Simulation summary

compound  space group  system  theory  remark  average volume per atom [Å³ per atom]  lab value
C15 NbCo$_{2}$  Fd-3m, cubic  -  r2SCAN-L  -  12.5  volume 12.95 Å³/atom (diffraction)
Ag$_{2}$CuZn  C2/m, monoclinic  -  PET-OMat-S (machine-learned potential)  -  15.6  -
TiWRuC  P-6m2, hexagonal  -  PBEsol  -  12.4  -
TaPd$_{2}$  Cmcm, orthorhombic  -  HISS+SOC  doubtful  15.6  TaPd2 (Immm): volume 15.36 Å³/atom (diffraction)
VNb2C2  R-3m  -  r2SCAN+D3(BJ)+SOC  -  11.9  -
In$_{5}$GaAsP$_{3}$Sb$_{2}$  P1, triclinic  -  r2SCAN  -  28.1  -
FrK4Br5  Immm  +3.6% uniaxial strain along [010]  r2SCAN  -  40.7  -
vanadium diphosphide  C2/m, monoclinic  -  HSE06  -  13.2  -
Na$_{2}$LaBiTe$_{3}$S  Pm, monoclinic  -  PBEsol  -  30.7  -
CdGa$_{4}$Bi$_{4}$Te  R3m, rhombohedral  biaxial ε$_{∥}$ = +3%, (11-20) plane  HISS+SOC  -  33.7  -
GeB  Iba2, orthorhombic  -  HSE06  -  13.1  -
Mg$_{5}$GaSn  P4/mmm, tetragonal  -  PET-OMAD-S (machine-learned potential)  -  21.9  -